| crystal | space group | system | method | remark | volume per atom [A^3/atom] | measured |
|---|---|---|---|---|---|---|
| antiperovskite Ca3PbO | Pm-3m | - | PBE+D3(BJ) | - | 23 | volume = 22.77 Å³/atom (diffraction) |
| Zr4In2BO | P-3m1 | at 4 GPa | PET-OMAD-S (machine-learned potential) | - | 17 | - |
| Al3In2N5 | R-3m | - | MACE-MPA-0 (machine-learned potential) | - | 10 | - |
| Mg2CdHgTe4 | Cm | +1.5% biaxial strain in the (001) plane | PBEsol | - | 34 | - |
| Cs2SnBr3I3 | Fmm2, No. 42 | biaxial ε_∥ = -1.2%, (100) plane | PET-MAD-S 1.6+D3(BJ) (machine-learned potential) | - | 39 | - |
| Hg5Se2Te3 | C2 | +1.5% biaxial strain in the (001) plane | SevenNet-0 (machine-learned potential) | - | 35 | - |
| Zr2N2O | I4/mmm | at 4.5 GPa | LDA | - | 17 | - |
| TaNi4As2 | P42/mnm | - | PBE | - | 13 | - |
| HgTiO3 | R-3c | - | SevenNet-0 (machine-learned potential) | - | 12 | - |
| ScTaP2Cl2 | R-3m, No. 166 | - | PBE | - | 19 | - |
| AlB2-type yttrium diboride | - | - | PET-OMAD-S (machine-learned potential) | - | 12 | volume = 11.98 Å³/atom (diffraction) |
| AgCuAu2Sn2 | Immm, No. 71 | biaxial ε_∥ = -2%, (010) plane | PET-OMAD-S (machine-learned potential) | - | 18 | - |
| CaLa3As3S | P-6m2, No. 187 | - | MACE-MPA-0 (machine-learned potential) | - | 33 | - |
| 4H-barium manganese trioxide | P6_3/mmc, No. 194 | biaxial ε_∥ = +1.5%, (11-20) plane | PBEsol | not the ground state | 13 | unstrained BaMnO3 (R-3m): volume = 12.93 Å³/atom (diffraction) |
| cubic stannous telluride | - | - | PBEsol | - | 31 | volume = 31.45 Å³/atom (diffraction) |
| RbCuMgF4 | P4/mmm, No. 123 | - | SevenNet-0 (machine-learned potential) | - | 17 | - |